Cs₂ZnSn₃Se₈ (P2₁2₁2₁, No. 19) | rev-vdW-DF2 | volume 32.5 Å³/atom; vs expt.: volume = 32.44 Å³/atom (293 K, diffraction)
FeB-type LaSi (Pnma) | rev-vdW-DF2 | volume 25.3 Å³/atom; vs expt.: volume = 25.16 Å³/atom (diffraction)